Calculated properties

| Crystal | Symmetry | Case | Theory | Remark | Result | expt. |
|---|---|---|---|---|---|---|
| hexagonal AlC₂SbZr₄ | P6̄m2 | neutral Al_Sb center, 32-atom cell, from the pure elements | r²SCAN | - | E_f 0.2 eV | - |
| (0 0 1)-oriented monoclinic AgScSrTe₃ surface | P2₁/m | 9.5 Å film | AM05 | - | calculated lowest direct bandgap 0.961 eV | - |
| La2PtAs2 | P63/mmc | (10-10) surface, 3.8 Å film | HSE06 | - | E_vac − E_VBM 3.0 eV | - |
| CdVO3 | Pnma | (100) surface, 14.3 Å film | PBEsol | - | maximum spin magnetic moment on a single atom 0.745 μB | - |
| tetragonal HfMoNiTi | P4mm | neutral V_Ni center, 32-atom cell, from the pure elements | PET-OMat-S (machine-learned potential) | - | E_f 1.9 eV | - |
| orthorhombic GaIn₂Ir₂PdTa₃ | Amm2 | - | PBEsol | - | density of states N(E) averaged over approximately E_F ± 0.4 eV 0.492 states/eV per atom | - |
| (1 1 0)-oriented tetragonal CoGa₂Ir surface | P4/mmm | 6.3 Å film | r²SCAN | - | magnetization M 0.4 μ_B/atom | - |
| B2 MnPd | Pm-3m | Sb substituting for Mn, 1 in 16 | r²SCAN | - | density of states N(E) averaged over approximately E_F ± 0.4 eV 0.473 states/eV per atom; spin polarization near E_F -2.89 %; M_tot per cell 3.793 μB; maximum spin magnetic moment on a single atom 4.140 μB | - |
| orthorhombic Lu₃O₄S₃Y | Amm2 | - | MACE-MPA-0 (machine-learned potential) | - | transverse sound velocity v_t of the polycrystalline aggregate 2.296 km/s; θ_D from the mean sound velocity 301.9 K | - |
| tetragonal strontium titanate | - | W_Sr center, 1 in 8 | PBEsol | - | calculated widest DOS gap near the Fermi level E_F 1.983 eV; calculated occupied-unoccupied gap 0.000 eV | undoped SrTiO3 (perovskite, I4/mcm): band gap 3.22 eV (single crystal, 8 K, photoluminescence) |
| (1 0 0)-oriented tetragonal AsLaNiRhSn surface | P4/nmm | 12.8 Å film | PBEsol | - | surface energy γ 1.0 J m⁻² | - |
| triclinic CoPd₂Sb₈ | P1̄ | - | PET-OMat-S (machine-learned potential) | - | mean atomic volume 24 A^3/atom | - |
| Nb5WSn2 | P-4m2 | - | r²SCAN | - | unit-cell edge length a 5.245 Å; cell parameter along the c axis 5.303 Å; calculated density 10.08 g/cm³; mean NN distance 2.691 Å; average distance d_avg from W to the 14 nearest atoms 3.050 Å | - |
| (112̄0)-oriented rhombohedral Al₃InN₄ surface | R3m | 6.4 Å film | LDA | - | E_vac − E_VBM 5.6 eV | - |
| LaTa2Ru3 | P4/mmm | (110) surface, 4.4 Å film | r2SCAN+SOC | doubtful: it includes the strain energy of another functional's geometry | surface energy γ 1.9 J m⁻² | - |
| (0 1 0)-oriented monoclinic O₄WY surface | C2/c | 5.5 Å film | HSE06 | doubtful: the cell's symmetry or starting geometry may have kept it from a lower structure | calculated E_g 0.0 eV | - |
| L12 Ag₃In | - | Bi_Ag center, 1 in 24 | rev-vdW-DF2 | doubtful | density of states N(E) averaged over approximately E_F ± 0.4 eV 0.307 states/eV per atom | - |
| trigonal HfSeTe | P3m1 | As_Se center (site 1 of 4), 1 in 16 | LDA | doubtful: it includes the strain energy of another functional's geometry | ΔE_sub 1.7 eV | - |
| monoclinic As₄Ba₃Mg₂ | C2/m | - | PET-OMat-S (machine-learned potential) | - | Voigt–Reuss–Hill shear modulus 25.84 GPa; VRH Young's modulus 62.88 GPa; VRH Poisson's ratio 0.217; polycrystalline longitudinal sound velocity 3.933 km/s; transverse sound velocity v_t of the polycrystalline aggregate 2.364 km/s; θ_D from the mean sound velocity 249.6 K | - |
| (1 0 0)-oriented orthorhombic Pd₃S surface | Cmcm | 11.0 Å film | HSE06 | doubtful: it includes the strain energy of another functional's geometry | surface energy γ 1.2 J m⁻² | - |
| 1T-SSeSn | - | - | r2SCAN+D3(BJ) | - | harmonic mean of the directional hole effective masses 0.695 m_0 | - |
| rhombohedral Fe₃Ge₃Mn₂ | R3̄m | - | PBEsol | doubtful | density of states N(E) averaged over approximately E_F ± 0.4 eV 0.750 states/eV per atom; spin polarization near E_F 29.93 %; maximum spin magnetic moment on a single atom 2.448 μB; MCA energy (positive for easy-axis anisotropy) 0.019 meV/atom; volumetric magnetocrystalline anisotropy K_mc (positive for easy axis, negative for easy plane) 0.271 MJ/m³; local orbital moment on the most magnetic species 0.013 μB | - |
| Ruddlesden–Popper LaMn₂O₇Sr₂ | - | neutral V_O center (site 1 of 3), 48-atom cell, from the pure elements | PBEsol | doubtful | E_f 4.0 eV | - |
| (0 0 1)-oriented orthorhombic gadolinium chromite surface | Pnma | 10.5 Å film | r²SCAN | not the ground state | calculated E_g 1.4 eV | bulk GdCrO3 (Pnma): band gap 3.21 eV (powder, UV-Vis diffuse reflectance) |
| L12 Ni3Sn | Pm-3m | Co substituting for Ni, 1 in 24 | PBEsol | - | unit-cell edge length a 3.678 Å; average distance from the impurity site to the 12 nearest atoms 2.597 Å; relative change in volume per atom -0.008 % | - |
| In2Si2O7 | C2/m | Hf substituting for In, 1 in 6 | r²SCAN | - | unit-cell edge length a 6.723 Å; cell length b 8.672 Å; cell parameter along the c axis 4.702 Å; average distance from the impurity site to the 6 nearest atoms 2.091 Å; relative change in volume per atom 1.342 % | - |
| In3GaAs4 | Cm | Pb substituting for Ga (site 1 of 2), 1 in 6 | r2SCAN+rVV10 | doubtful: it includes the strain energy of another functional's geometry | ΔE_sub 1.1 eV | - |
| tetragonal CaGe₂PdRu | I4̄m2 | In_Pd center, 1 in 5 | r2SCAN+rVV10+SOC | - | density of states N(E) averaged over approximately E_F ± 0.4 eV 0.458 states/eV per atom | - |
| Ni₂Pt | - | (010) film, about 11 Å thick, with Pd for the outermost Ni | LDA | - | density of states N(E) averaged over approximately E_F ± 0.2 eV 1.632 states/eV per atom; spin polarization near E_F -49.02 %; maximum spin magnetic moment on a single atom 0.718 μB | - |
| La4RuCuAu2 | Pmm2 | - | r²SCAN | - | calculated density 8.826 g/cm³; unit-cell edge length a 4.092 Å; cell length b 4.702 Å; cell parameter along the c axis 10.89 Å; average distance d_avg from Au to the 2 nearest atoms 2.984 Å | - |
| BaCaAu10 | Pmmm | neutral Au vacancy (site 1 of 5), 24-atom cell, from the pure elements | PBEsol | - | E_f 0.7 eV | - |
| monoclinic F₁₀Ga₂GePb | C2 | - | PBEsol | - | average distance d_avg from Pb to the 7 nearest atoms 2.505 Å; average distance d_avg from Ge to the 7 nearest atoms 2.393 Å | - |